Relaxed structures from a DFT study of interstitial Fe in Si3N4 (P31c)

They can include metastable forms and reference structures, such as a clean host or a free molecule. Learned potentials proposed many of the starting structures, and made any amorphous part.

A periodic cell (FeN48Si36, charge +4, net moment 4 μB), relaxed in HSE06 with forces of up to 0.10 eV/Å left:
85
Lattice="3.8763 -6.7139 5.6197 -7.7525 0 5.6197 -3.8763 -6.7139 -5.6197" pbc="T T T"
N -3.857 -6.721 -4
N -2.531 -8.869 -2.579
N -6.317 -6.697 -2.615
N -2.594 -4.632 -2.624
N -1.679 -11.124 -1.305
N -5.002 -9.348 -1.3
N -8.78 -6.386 -1.299
N -1.034 -6.419 -1.309
N -5.547 -4.403 -1.307
N -1.166 -2.614 -1.308
Si -3.542 -8.428 -1.173
N -3.867 -6.727 -1.186
Si -5.505 -6.125 -1.2
Si -2.561 -5.58 -1.178
Si -6.193 -9.615 -0.068
Si -7.952 -7.283 -0.071
Si -1.378 -10.016 -0.021
Si -0.226 -7.231 -0.02
Si -5.215 -3.283 -0.021
Si -2.301 -2.888 -0.02
N -2.619 -8.836 0.206
N -6.326 -6.74 0.185
N -2.664 -4.582 0.202
N -1.122 -10.77 1.508
N -1.006 -7.071 1.508
N -5.043 -4.12 1.51
N -1.66 -2.319 1.51
Si 0.324 -11.713 1.629
N -5.748 -9.027 1.581
Si -10.327 -7.873 1.601
Si -2.544 -7.857 1.634
Si -5.524 -7.27 1.604
N -8.686 -7.191 1.584
N -3.884 -6.731 1.642
Si -3.563 -5 1.621
Si -1.639 -0.597 1.619
N -7.748 -4.453 2.446
N -0.017 -4.49 2.448
N -3.853 -11.204 2.45
Si -4.078 -12.892 2.777
Si -2.283 -10.545 2.792
Si -5.148 -10.171 2.796
Si -0.23 -6.179 2.791
Si -8.003 -6.085 2.795
Si 1.527 -3.893 2.796
Si -6.172 -3.808 2.775
Si -1.366 -3.45 2.778
Si -9.109 -3.428 2.789
Fe -7.777 -8.911 2.946
N -6.545 -11.214 3.039
N -2.698 -8.868 3.001
N -6.408 -6.798 3.04
N 1.432 -6.655 2.996
N -2.632 -4.61 3.008
N -6.542 -2.132 3.006
N -5.032 -9.327 4.314
N -1.029 -6.426 4.313
N -5.585 -4.424 4.319
Si -6.427 -12.292 4.442
Si -3.543 -8.432 4.443
N -3.883 -6.719 4.442
Si -5.524 -6.146 4.445
Si 2.234 -6.148 4.441
Si -2.538 -5.598 4.422
Si -7.447 -1.72 4.418
N -7.752 -8.954 5.057
N -3.872 -2.244 5.218
N 0.004 -8.957 5.307
Si -6.145 -9.622 5.595
Si -0.223 -7.275 5.599
Si -5.22 -3.26 5.551
N -6.542 -11.288 5.821
N -2.624 -8.834 5.823
N -6.336 -6.743 5.824
N 1.426 -6.743 5.819
N -2.663 -4.581 5.806
N -6.503 -2.121 5.803
N -5.617 -9.025 7.125
N -1.035 -7.002 7.129
Si -2.534 -7.846 7.24
N -3.879 -6.704 7.246
Si -3.522 -5.008 7.227
N -4.936 -3.939 7.2
Si -5.527 -7.302 7.25
N -3.869 -6.711 10.041

A periodic cell (FeN48Si36, net moment 4 μB), relaxed in HSE06:
85
Lattice="3.8763 -6.7139 5.6197 -7.7525 0 5.6197 -3.8763 -6.7139 -5.6197" pbc="T T T"
N -3.894 -6.712 -3.979
N -2.729 -8.844 -2.605
N -6.347 -6.683 -2.596
N -2.63 -4.608 -2.596
N -1.694 -11.122 -1.257
N -5.051 -9.329 -1.275
N -8.782 -6.426 -1.276
N -1.033 -6.405 -1.258
N -5.567 -4.396 -1.281
N -1.168 -2.626 -1.281
Si -3.583 -8.406 -1.161
N -3.884 -6.706 -1.162
Si -5.511 -6.125 -1.181
Si -2.564 -5.587 -1.164
Si -1.355 -9.992 0.018
Si -6.167 -9.62 0.006
Si -0.225 -7.263 0.018
Si -7.973 -7.245 0.006
Si -5.221 -3.277 -0.002
Si -2.309 -2.885 -0.002
N -2.628 -8.82 0.212
N -6.331 -6.725 0.207
N -2.679 -4.569 0.216
N -1.175 -10.823 1.54
N -5.527 -9.017 1.522
N -8.815 -6.991 1.521
N -1.034 -7.004 1.541
N -5.036 -4.097 1.529
N -1.692 -2.315 1.53
Si 0.304 -11.729 1.643
Si -10.345 -7.84 1.626
Si -2.558 -7.832 1.643
Si -5.495 -7.267 1.626
N -3.867 -6.705 1.642
Si -3.559 -5.005 1.645
Si -1.644 -0.581 1.644
Fe -7.754 -8.954 2.362
N -3.892 -11.181 2.513
N -7.757 -4.494 2.513
N 0.015 -4.472 2.514
Si -4.116 -12.867 2.806
Si -2.318 -10.54 2.812
Si -5.25 -10.149 2.833
Si -7.973 -6.187 2.834
Si -0.217 -6.155 2.813
Si -6.185 -3.846 2.806
Si 1.59 -3.812 2.833
Si -9.1 -3.453 2.811
Si -1.333 -3.434 2.807
N -6.488 -11.37 3.014
N -2.677 -8.851 3.024
N -6.297 -6.65 3.016
N 1.425 -6.69 3.024
N -2.615 -4.596 3.023
N -6.55 -2.156 3.024
N -1.024 -6.415 4.339
N -5.556 -4.394 4.343
N -5.032 -9.336 4.361
Si -2.55 -5.598 4.439
Si -7.451 -1.712 4.439
Si -6.44 -12.328 4.458
Si -3.558 -8.419 4.456
N -3.867 -6.717 4.457
Si -5.49 -6.128 4.46
Si 2.239 -6.143 4.456
N -0.002 -8.954 5.304
N -7.755 -8.954 5.395
N -3.879 -2.24 5.4
Si -6.18 -9.607 5.637
Si -0.229 -7.273 5.618
Si -5.25 -3.283 5.625
N -6.559 -11.295 5.831
N -2.619 -8.831 5.836
N 1.414 -6.751 5.836
N -6.326 -6.747 5.832
N -2.66 -4.588 5.827
N -6.522 -2.122 5.828
N -1.031 -7.024 7.15
N -5.049 -4.143 7.138
N -5.55 -9.036 7.16
Si -3.549 -5.042 7.244
Si -2.556 -7.85 7.264
Si -5.504 -7.302 7.262
N -3.873 -6.733 7.261
N -3.884 -6.726 10.076

A periodic cell (FeN48Si36, charge -1, net moment 3 μB), relaxed in HSE06 with forces of up to 0.17 eV/Å left:
85
Lattice="3.8763 -6.7139 5.6197 -7.7525 0 5.6197 -3.8763 -6.7139 -5.6197" pbc="T T T"
N -3.901 -6.722 -3.95
N -2.685 -8.869 -2.589
N -6.391 -6.627 -2.612
N -2.633 -4.612 -2.593
N -1.688 -11.129 -1.272
N -5.039 -9.326 -1.307
N -1.031 -6.41 -1.263
N -5.582 -4.367 -1.301
N -1.17 -2.644 -1.276
Si -3.581 -8.407 -1.154
N -3.897 -6.701 -1.167
N -8.748 -6.5 -1.189
Si -5.534 -6.094 -1.204
Si -2.571 -5.589 -1.16
Si -1.353 -9.995 0.008
Si -6.1 -9.625 0.04
Si -0.228 -7.282 0.013
Si -5.246 -3.254 -0.016
Si -2.32 -2.868 -0.005
Si -7.912 -7.281 0.052
N -2.593 -8.795 0.194
N -6.322 -6.652 0.213
N -2.669 -4.552 0.211
N -5.247 -8.901 1.358
N -1.205 -10.821 1.537
N -1.027 -7.019 1.535
N -5.037 -4.073 1.523
N -1.702 -2.301 1.53
Si -10.347 -7.857 1.647
Si -2.571 -7.827 1.643
Si -5.432 -7.233 1.575
N -8.769 -7.075 1.587
N -3.828 -6.641 1.646
Si -3.547 -4.963 1.645
Si 0.274 -11.726 1.659
Si -1.678 -0.557 1.655
Fe -7.543 -8.955 2.213
N -3.982 -11.124 2.519
N -7.756 -4.479 2.505
N -0.017 -4.486 2.5
Si -4.224 -12.795 2.837
Si -2.401 -10.528 2.795
Si -5.532 -10.106 2.792
Si -7.969 -6.155 2.836
Si -0.227 -6.174 2.813
Si 1.549 -3.854 2.824
Si -6.182 -3.815 2.799
Si -9.113 -3.446 2.808
Si -1.351 -3.432 2.803
N -2.66 -8.826 3.028
N -6.315 -6.693 2.996
N 1.421 -6.689 3.02
N -2.631 -4.574 3.037
N -6.568 -2.138 3.024
N -6.332 -11.726 3.052
N -1.032 -6.416 4.337
N -5.557 -4.399 4.329
N -5.052 -9.345 4.369
Si -3.593 -8.435 4.435
N -3.879 -6.717 4.442
Si -5.5 -6.146 4.444
Si -2.56 -5.597 4.449
Si -6.41 -12.441 4.543
Si 2.242 -6.156 4.455
Si -7.454 -1.739 4.46
N -7.752 -8.969 5.337
N -0.012 -8.945 5.3
N -3.838 -2.269 5.442
Si -6.175 -9.626 5.629
Si -0.246 -7.265 5.634
Si -5.227 -3.303 5.636
N -2.641 -8.812 5.831
N -6.341 -6.742 5.821
N 1.398 -6.741 5.831
N -2.633 -4.595 5.837
N -6.503 -2.139 5.842
N -6.57 -11.32 5.856
N -5.573 -9.031 7.164
Si -5.498 -7.283 7.247
N -1.038 -7.039 7.16
N -3.895 -6.691 7.244
N -5.084 -4.149 7.152
Si -2.587 -7.81 7.258
Si -3.498 -4.939 7.33
N -3.906 -6.779 10.151

A periodic cell (FeN48Si36, charge +3, net moment 5 μB), relaxed in DD-RSH-CAM with forces of up to 0.11 eV/Å left:
85
Lattice="3.8763 -6.7139 5.6197 -7.7525 0 5.6197 -3.8763 -6.7139 -5.6197" pbc="T T T"
N -3.862 -6.722 -3.978
N -2.539 -8.871 -2.563
N -6.318 -6.686 -2.602
N -2.595 -4.635 -2.613
N -1.684 -11.127 -1.283
N -5.01 -9.344 -1.275
N -8.788 -6.386 -1.274
N -1.042 -6.413 -1.284
N -5.55 -4.401 -1.286
N -1.172 -2.609 -1.286
Si -3.548 -8.412 -1.158
N -3.872 -6.726 -1.175
Si -5.496 -6.131 -1.185
Si -2.58 -5.585 -1.164
Si -1.384 -10.014 -0.002
Si -6.2 -9.617 -0.041
Si -7.956 -7.279 -0.043
Si -0.228 -7.228 -0.003
Si -5.224 -3.278 0.004
Si -2.308 -2.886 0.004
N -2.618 -8.829 0.217
N -6.328 -6.747 0.198
N -2.683 -4.577 0.213
N -1.129 -10.769 1.527
N -1.011 -7.071 1.526
N -5.054 -4.119 1.533
N -1.664 -2.32 1.533
Si 0.318 -11.728 1.644
N -5.769 -9.027 1.614
Si -10.343 -7.865 1.62
Si -2.565 -7.845 1.646
Si -5.518 -7.261 1.622
N -8.683 -7.202 1.616
N -3.892 -6.729 1.642
Si -3.573 -5.015 1.634
Si -1.63 -0.589 1.634
N -3.859 -11.205 2.489
N -7.754 -4.453 2.487
N -0.025 -4.489 2.487
Si -4.082 -12.894 2.804
Si -2.289 -10.539 2.815
Si -5.154 -10.171 2.827
Si -0.233 -6.182 2.815
Si -8.003 -6.088 2.826
Si 1.518 -3.892 2.826
Si -6.178 -3.802 2.804
Si -1.377 -3.451 2.804
Si -9.116 -3.426 2.814
Fe -7.781 -8.938 2.941
N -2.715 -8.867 3.009
N 1.43 -6.645 3.007
N -2.633 -4.618 3.018
N -6.559 -2.13 3.019
N -6.552 -11.207 3.056
N -6.409 -6.79 3.056
N -5.033 -9.325 4.337
N -1.037 -6.426 4.334
N -5.587 -4.421 4.345
N -3.889 -6.718 4.446
Si -2.562 -5.608 4.436
Si -7.453 -1.697 4.435
Si -6.451 -12.3 4.46
Si -3.548 -8.407 4.456
Si -5.51 -6.154 4.461
Si 2.245 -6.158 4.456
N -7.757 -8.953 5.07
N -0.002 -8.955 5.343
N -3.877 -2.241 5.258
Si -6.148 -9.621 5.615
Si -0.228 -7.271 5.624
Si -5.227 -3.256 5.578
N -6.556 -11.282 5.835
N -2.622 -8.821 5.833
N -6.338 -6.75 5.836
N 1.423 -6.752 5.832
N -2.679 -4.579 5.819
N -6.502 -2.111 5.818
N -5.622 -9.022 7.145
N -1.041 -6.998 7.153
Si -3.527 -5.025 7.243
N -4.933 -3.922 7.236
Si -2.557 -7.832 7.255
Si -5.512 -7.289 7.264
N -3.883 -6.699 7.261
N -3.874 -6.708 10.066

A periodic cell (FeN48Si36, charge +2, net moment 4 μB), relaxed in DD-RSH-CAM:
85
Lattice="3.8763 -6.7139 5.6197 -7.7525 0 5.6197 -3.8763 -6.7139 -5.6197" pbc="T T T"
N -3.873 -6.713 -3.981
N -2.614 -8.869 -2.584
N -6.322 -6.691 -2.599
N -2.605 -4.624 -2.609
N -1.7 -11.124 -1.277
N -5.023 -9.343 -1.273
N -8.782 -6.399 -1.271
N -1.034 -6.399 -1.276
N -5.553 -4.401 -1.281
N -1.171 -2.61 -1.281
Si -3.558 -8.414 -1.167
N -3.873 -6.721 -1.173
Si -5.498 -6.133 -1.18
Si -2.572 -5.585 -1.166
Si -1.369 -10.002 -0.005
Si -6.191 -9.614 -0.022
Si -7.961 -7.273 -0.023
Si -0.227 -7.247 -0.004
Si -5.223 -3.278 0.006
Si -2.31 -2.885 0.005
N -2.62 -8.825 0.21
N -6.326 -6.748 0.203
N -2.686 -4.573 0.212
N -1.134 -10.775 1.528
N -1.013 -7.063 1.529
N -5.049 -4.111 1.536
N -1.674 -2.318 1.535
Si 0.317 -11.724 1.641
N -5.696 -9.029 1.593
Si -10.347 -7.852 1.626
Si -2.562 -7.845 1.64
Si -5.507 -7.266 1.629
N -8.717 -7.148 1.595
N -3.881 -6.723 1.639
Si -3.57 -5.013 1.636
Si -1.633 -0.587 1.635
N -3.85 -11.209 2.491
N -7.757 -4.451 2.492
N -0.027 -4.493 2.492
Si -4.086 -12.894 2.809
Si -2.286 -10.54 2.814
Si -5.158 -10.183 2.818
Si -0.232 -6.182 2.814
Si -7.995 -6.098 2.824
Si 1.518 -3.874 2.824
Si -6.181 -3.808 2.808
Si -9.115 -3.427 2.814
Si -1.369 -3.449 2.808
Fe -7.758 -8.946 2.879
N -6.515 -11.268 3.038
N -2.705 -8.866 3.01
N -6.376 -6.73 3.038
N 1.426 -6.66 3.011
N -2.632 -4.614 3.02
N -6.559 -2.131 3.018
N -5.034 -9.336 4.336
N -1.037 -6.424 4.337
N -5.581 -4.41 4.346
N -3.886 -6.718 4.446
Si -2.563 -5.604 4.44
Si -7.451 -1.697 4.438
Si -6.441 -12.308 4.454
Si -3.555 -8.412 4.451
Si 2.242 -6.15 4.453
Si -5.509 -6.143 4.454
N -7.753 -8.955 5.135
N -0.004 -8.954 5.337
N -3.878 -2.242 5.297
Si -6.164 -9.616 5.617
Si -0.229 -7.272 5.624
Si -5.232 -3.263 5.595
N -6.555 -11.288 5.83
N -2.622 -8.822 5.829
N 1.421 -6.754 5.831
N -6.336 -6.749 5.83
N -2.682 -4.579 5.823
N -6.502 -2.106 5.821
N -5.609 -9.024 7.147
N -1.038 -7.007 7.154
Si -3.538 -5.029 7.249
N -4.967 -3.973 7.217
Si -2.56 -7.835 7.253
Si -5.515 -7.292 7.259
N -3.885 -6.708 7.258
N -3.877 -6.709 10.067

A periodic cell (FeN48Si36, charge +1, net moment 3 μB), relaxed in DD-RSH-CAM with forces of up to 0.14 eV/Å left:
85
Lattice="3.8763 -6.7139 5.6197 -7.7525 0 5.6197 -3.8763 -6.7139 -5.6197" pbc="T T T"
N -3.878 -6.714 -3.979
N -2.657 -8.866 -2.594
N -6.327 -6.684 -2.598
N -2.612 -4.618 -2.605
N -1.7 -11.125 -1.267
N -5.035 -9.335 -1.272
N -8.786 -6.41 -1.273
N -1.034 -6.399 -1.267
N -5.556 -4.4 -1.277
N -1.169 -2.613 -1.276
Si -3.56 -8.413 -1.167
N -3.875 -6.717 -1.17
Si -5.501 -6.133 -1.176
Si -2.568 -5.586 -1.166
Si -1.353 -9.993 -0.001
Si -6.177 -9.616 -0.002
Si -7.971 -7.258 -0.003
Si -0.227 -7.265 -0.002
Si -5.221 -3.278 0.008
Si -2.309 -2.884 0.008
N -2.619 -8.822 0.209
N -6.328 -6.748 0.205
N -2.689 -4.57 0.212
N -1.152 -10.795 1.532
N -1.022 -7.039 1.532
N -5.047 -4.108 1.538
N -1.68 -2.318 1.539
Si 0.312 -11.725 1.64
N -5.614 -9.031 1.567
Si -10.335 -7.846 1.633
Si -2.559 -7.841 1.64
Si -5.505 -7.273 1.632
N -8.759 -7.062 1.567
N -3.877 -6.718 1.641
Si -3.567 -5.013 1.639
Si -1.633 -0.584 1.639
N -3.863 -11.201 2.51
Fe -7.756 -8.954 2.483
N -7.756 -4.46 2.51
N -0.018 -4.488 2.511
Si -4.094 -12.883 2.813
Si -2.296 -10.542 2.816
Si -5.186 -10.167 2.832
Si -0.23 -6.175 2.816
Si -7.989 -6.123 2.831
Si 1.539 -3.858 2.832
Si -6.184 -3.82 2.813
Si -9.11 -3.432 2.816
Si -1.358 -3.447 2.814
N -6.504 -11.297 3.026
N -2.695 -8.862 3.014
N -6.351 -6.699 3.026
N 1.424 -6.668 3.015
N -2.627 -4.612 3.022
N -6.559 -2.139 3.021
N -1.035 -6.424 4.343
N -5.568 -4.405 4.347
N -5.025 -9.339 4.353
N -3.881 -6.719 4.45
Si -2.562 -5.603 4.443
Si -7.449 -1.699 4.443
Si -6.444 -12.307 4.453
Si -3.555 -8.416 4.454
Si -5.507 -6.143 4.453
Si 2.24 -6.146 4.454
N -7.755 -8.954 5.237
N -0.002 -8.955 5.335
N -3.878 -2.241 5.369
Si -6.18 -9.604 5.619
Si -0.23 -7.273 5.627
Si -5.24 -3.276 5.617
N -6.561 -11.287 5.829
N -2.614 -8.82 5.832
N -6.332 -6.754 5.829
N 1.42 -6.759 5.831
N -2.681 -4.58 5.825
N -6.503 -2.108 5.825
N -5.587 -9.029 7.153
N -1.034 -7.011 7.158
N -5.015 -4.056 7.187
Si -2.559 -7.838 7.259
Si -5.512 -7.296 7.26
N -3.881 -6.717 7.26
Si -3.547 -5.029 7.252
N -3.88 -6.713 10.07

A periodic cell (FeN48Si36, charge -1, net moment 1 μB), relaxed in DD-RSH-CAM with forces of up to 0.25 eV/Å left:
85
Lattice="3.8763 -6.7139 5.6197 -7.7525 0 5.6197 -3.8763 -6.7139 -5.6197" pbc="T T T"
N -3.884 -6.731 -3.933
N -2.665 -8.862 -2.576
N -6.32 -6.741 -2.554
N -2.632 -4.624 -2.559
N -1.68 -11.123 -1.255
N -5.017 -9.334 -1.254
N -5.597 -4.427 -1.253
N -8.753 -6.423 -1.244
N -1.055 -6.413 -1.246
N -1.168 -2.616 -1.221
Si -3.546 -8.419 -1.14
N -3.878 -6.726 -1.136
Si -5.513 -6.164 -1.119
Si -2.581 -5.598 -1.128
Si -1.334 -10.001 0.031
Si -6.178 -9.591 0.024
Si -0.238 -7.263 0.033
Si -5.29 -3.257 0.003
Si -2.33 -2.884 0.033
Si -7.941 -7.26 0.052
N -2.598 -8.818 0.236
N -2.689 -4.566 0.236
N -6.283 -6.802 0.279
N -5.054 -4.08 1.548
N -1.16 -10.808 1.57
N -5.568 -9.093 1.572
N -8.785 -7.006 1.566
N -1.024 -7.025 1.569
N -1.686 -2.317 1.55
Si 0.289 -11.748 1.685
Si -10.311 -7.834 1.667
Si -2.556 -7.846 1.691
N -3.847 -6.701 1.658
Si -3.571 -5.001 1.665
Si -1.628 -0.593 1.666
Si -5.44 -7.356 1.771
N -3.827 -11.296 2.401
N 0.02 -4.469 2.522
N -7.781 -4.442 2.553
Si -4.083 -12.941 2.824
Si -2.329 -10.547 2.836
Si -5.175 -10.324 2.783
Si -0.196 -6.155 2.822
Si -8.018 -6.113 2.842
Si -6.194 -3.811 2.832
Si 1.59 -3.834 2.83
Si -1.323 -3.428 2.825
Si -9.126 -3.435 2.884
N -6.489 -11.43 2.993
N -2.727 -8.876 3.042
N 1.446 -6.678 3.016
N -6.358 -6.548 3.016
N -2.594 -4.569 3.02
N -6.575 -2.131 3.03
Fe -6.074 -8.231 4.082
N -4.896 -9.873 4.413
Si -3.791 -8.379 4.426
N -0.97 -6.37 4.362
N -5.563 -4.349 4.365
Si -6.421 -12.329 4.471
N -3.786 -6.578 4.478
Si 2.255 -6.15 4.462
Si -5.424 -6.076 4.479
Si -2.486 -5.534 4.46
Si -7.44 -1.705 4.469
N -0.025 -8.962 5.334
N -7.731 -8.968 5.377
N -3.871 -2.226 5.359
Si -0.226 -7.276 5.635
Si -5.219 -3.251 5.645
Si -6.099 -9.706 5.706
N -2.676 -8.805 5.802
N 1.432 -6.774 5.846
N -6.367 -6.683 5.844
N -6.596 -11.351 5.881
N -2.648 -4.552 5.854
N -6.493 -2.095 5.856
N -5.593 -9.06 7.233
Si -2.589 -7.859 7.232
Si -5.514 -7.323 7.233
N -1.034 -7.064 7.167
N -3.899 -6.734 7.249
Si -3.567 -5.047 7.242
N -5.026 -4.096 7.163
N -3.872 -6.729 10.096

A periodic cell (FeN48Si36, charge -3, net moment 1 μB), relaxed in DD-RSH-CAM with forces of up to 0.26 eV/Å left:
85
Lattice="3.8763 -6.7139 5.6197 -7.7525 0 5.6197 -3.8763 -6.7139 -5.6197" pbc="T T T"
N -3.951 -6.708 -3.954
N -2.732 -8.85 -2.587
N -6.372 -6.699 -2.567
N -2.676 -4.605 -2.556
N -1.689 -11.125 -1.262
N -5.078 -9.341 -1.263
N -5.583 -4.387 -1.267
N -3.954 -6.723 -1.196
N -8.796 -6.433 -1.245
N -1.19 -6.408 -1.169
N -1.189 -2.664 -1.234
Si -3.606 -8.411 -1.148
Si -5.562 -6.136 -1.127
Si -2.669 -5.569 -1.087
Si -1.335 -9.995 -0.005
Si -0.192 -7.211 -0.012
Si -5.211 -3.165 -0.046
Si -2.378 -2.911 0.014
Si -6.209 -9.592 0.052
Si -8 -7.247 0.097
N -2.607 -8.867 0.183
N -6.359 -6.732 0.252
N -2.814 -4.549 0.263
N -1.164 -10.796 1.539
N -5.54 -9.091 1.536
N -8.942 -6.936 1.52
N -3.76 -6.784 1.47
N -4.938 -3.635 1.521
N -1.749 -2.313 1.547
Si -2.52 -7.857 1.598
Si -10.386 -7.817 1.648
N -0.962 -7.086 1.565
Si 0.296 -11.739 1.681
Si -1.683 -0.586 1.667
Si -5.472 -7.136 1.799
Si -3.823 -5.018 1.78
N -3.873 -11.237 2.533
N -0.025 -4.475 2.529
N -5.32 -5.571 2.606
N -7.769 -4.593 2.587
Si -4.133 -12.915 2.838
Si -2.318 -10.548 2.823
Si -5.219 -10.206 2.778
Si -0.219 -6.171 2.82
Si -6.121 -3.995 2.807
Si 1.539 -3.819 2.842
Si -1.409 -3.456 2.822
Si -7.995 -6.339 2.93
Si -9.071 -3.523 2.864
N -6.495 -11.37 3.038
N -2.701 -8.871 2.997
N 1.428 -6.686 3.05
N -6.647 -2.205 3.012
N -2.662 -4.6 3.051
Fe -6.547 -7.953 3.608
N -5.062 -9.365 4.347
Si -5.475 -6.074 4.293
Si -3.593 -8.359 4.403
N -1.013 -6.352 4.361
Si -7.466 -1.757 4.446
Si -6.451 -12.346 4.473
N -3.823 -6.689 4.522
Si 2.24 -6.147 4.472
Si -2.562 -5.569 4.471
N -5.664 -4.321 4.518
N 0.01 -8.87 5.167
N -7.722 -8.954 5.31
N -3.91 -2.218 5.427
Si -0.234 -7.24 5.615
Si -6.165 -9.645 5.686
Si -5.273 -3.243 5.713
N -6.588 -11.312 5.849
N -2.649 -8.772 5.766
N -6.299 -6.752 5.875
N 1.403 -6.712 5.864
N -2.701 -4.571 5.862
N -6.562 -2.096 5.87
N -5.552 -9.076 7.198
N -1.042 -7.049 7.162
N -5.035 -4.074 7.239
Si -2.581 -7.903 7.271
Si -5.507 -7.316 7.277
N -3.879 -6.737 7.304
Si -3.583 -5.037 7.273
N -3.896 -6.743 10.104

A periodic cell (FeN48Si36, charge +4), relaxed in DD-RSH-CAM:
85
Lattice="3.8763 -6.7139 5.6197 -7.7525 0 5.6197 -3.8763 -6.7139 -5.6197" pbc="T T T"
N -3.884 -6.714 -3.974
N -2.669 -8.88 -2.603
N -6.325 -6.699 -2.598
N -2.603 -4.637 -2.608
N -1.697 -11.127 -1.267
N -5.033 -9.345 -1.282
N -8.778 -6.422 -1.284
N -1.021 -6.411 -1.268
N -5.552 -4.402 -1.29
N -1.168 -2.626 -1.29
Si -3.555 -8.442 -1.167
N -3.871 -6.722 -1.166
Si -5.516 -6.116 -1.187
Si -2.534 -5.582 -1.163
Si -1.341 -9.995 -0.008
Si -6.132 -9.651 -0.011
Si -0.215 -7.283 -0.009
Si -7.964 -7.219 -0.012
Si -5.21 -3.287 -0.008
Si -2.305 -2.886 -0.007
N -2.618 -8.827 0.208
N -6.316 -6.748 0.202
N -2.68 -4.576 0.208
N -1.143 -10.79 1.526
N -1.005 -7.056 1.525
N -5.04 -4.113 1.526
N -1.674 -2.328 1.528
Si 0.311 -11.7 1.641
N -5.65 -9.035 1.591
Si -10.35 -7.864 1.633
Si -2.519 -7.861 1.64
Si -5.496 -7.262 1.631
N -8.739 -7.108 1.59
N -3.856 -6.722 1.636
Si -3.558 -4.985 1.635
Si -1.659 -0.609 1.636
Fe -7.751 -8.969 2.034
N -3.852 -11.209 2.49
N -7.753 -4.465 2.49
N -0.014 -4.502 2.491
Si -4.088 -12.887 2.793
Si -2.288 -10.548 2.801
Si -5.161 -10.187 2.844
Si -0.221 -6.186 2.803
Si -7.984 -6.109 2.842
Si 1.526 -3.879 2.844
Si -6.182 -3.828 2.792
Si -1.35 -3.458 2.793
Si -9.109 -3.44 2.803
N -6.485 -11.32 3.017
N -2.701 -8.869 3.009
N -6.34 -6.688 3.014
N 1.438 -6.668 3.009
N -2.625 -4.615 3.021
N -6.545 -2.146 3.021
N -1.022 -6.433 4.33
N -5.56 -4.409 4.335
N -5.025 -9.354 4.353
N -3.872 -6.728 4.445
Si -5.516 -6.141 4.45
Si -2.527 -5.608 4.432
Si -7.454 -1.735 4.433
Si -6.423 -12.307 4.452
Si -3.554 -8.454 4.454
Si 2.224 -6.137 4.455
N -7.748 -8.963 5.218
N 0.004 -8.962 5.318
Si -6.183 -9.613 5.612
Si -0.227 -7.286 5.614
Si -5.277 -3.307 5.608
N -3.873 -2.249 5.568
N -6.553 -11.303 5.828
N -2.609 -8.831 5.827
N -6.32 -6.757 5.825
N 1.424 -6.767 5.827
N -2.672 -4.6 5.821
N -6.51 -2.116 5.823
N -5.594 -9.043 7.146
N -1.029 -7.018 7.146
N -4.982 -4.03 7.212
Si -2.526 -7.866 7.255
Si -5.532 -7.328 7.259
N -3.878 -6.742 7.258
Si -3.525 -5.054 7.252
N -3.876 -6.723 10.072

A periodic cell (FeN48Si36, charge +4, net moment 6 μB), relaxed in DD-RSH-CAM with forces of up to 0.15 eV/Å left:
85
Lattice="3.8763 -6.7139 5.6197 -7.7525 0 5.6197 -3.8763 -6.7139 -5.6197" pbc="T T T"
N -3.858 -6.728 -3.847
N -2.563 -8.903 -2.567
N -6.334 -6.696 -2.598
N -2.585 -4.614 -2.607
N -1.681 -11.139 -1.29
N -5.017 -9.37 -1.286
N -8.789 -6.386 -1.278
N -1.018 -6.414 -1.297
N -5.554 -4.392 -1.299
N -1.161 -2.612 -1.288
Si -3.546 -8.496 -1.173
N -3.866 -6.73 -1.219
Si -5.559 -6.102 -1.191
Si -2.507 -5.55 -1.174
Si -6.211 -9.636 -0.055
Si -7.965 -7.299 -0.057
Si -1.361 -10.026 -0.019
Si -0.207 -7.242 -0.016
Si -5.223 -3.272 -0.001
Si -2.304 -2.878 -0.008
N -2.608 -8.845 0.198
N -6.333 -6.755 0.187
N -2.676 -4.576 0.2
N -1.121 -10.771 1.521
N -0.998 -7.092 1.513
N -3.881 -6.737 1.519
N -5.05 -4.122 1.522
N -1.663 -2.329 1.53
N -5.781 -9.035 1.606
Si -10.318 -7.889 1.641
Si -2.546 -7.86 1.621
Si -5.52 -7.271 1.605
N -8.667 -7.229 1.616
Si -3.571 -5.008 1.614
Si -1.65 -0.609 1.648
Si 0.327 -11.707 1.66
N -3.855 -11.215 2.47
N -7.746 -4.461 2.472
N -0.02 -4.511 2.47
Si -4.097 -12.899 2.794
Si -2.293 -10.537 2.793
Si -5.141 -10.18 2.816
Si -0.224 -6.202 2.806
Si -7.976 -6.101 2.807
Si 1.524 -3.921 2.812
Si -6.174 -3.806 2.798
Si -1.372 -3.478 2.783
Si -9.091 -3.417 2.804
Fe -7.718 -9.021 2.919
N -2.725 -8.869 2.987
N -6.377 -6.776 3.037
N 1.439 -6.657 3.008
N -2.631 -4.641 2.999
N -6.56 -2.134 3.017
N -6.551 -11.207 3.056
N -5.027 -9.341 4.327
N -1.028 -6.436 4.326
N -5.587 -4.423 4.341
Si -3.548 -8.416 4.443
N -3.882 -6.726 4.402
Si -5.5 -6.152 4.449
Si -2.553 -5.622 4.423
Si -7.444 -1.704 4.44
Si -6.448 -12.302 4.468
Si 2.245 -6.167 4.461
N -7.742 -8.966 5.057
N -3.877 -2.252 5.234
N 0.001 -8.957 5.335
Si -6.136 -9.628 5.613
Si -0.227 -7.275 5.621
Si -5.225 -3.259 5.567
N -6.553 -11.291 5.845
N -2.621 -8.822 5.82
N -6.323 -6.758 5.824
N 1.431 -6.763 5.84
N -2.676 -4.596 5.809
N -6.497 -2.108 5.826
N -5.611 -9.023 7.139
N -1.044 -7.006 7.146
Si -2.556 -7.843 7.248
Si -3.518 -5.038 7.236
N -4.916 -3.922 7.231
Si -5.506 -7.293 7.259
N -3.877 -6.707 7.263
N -3.871 -6.713 10.116
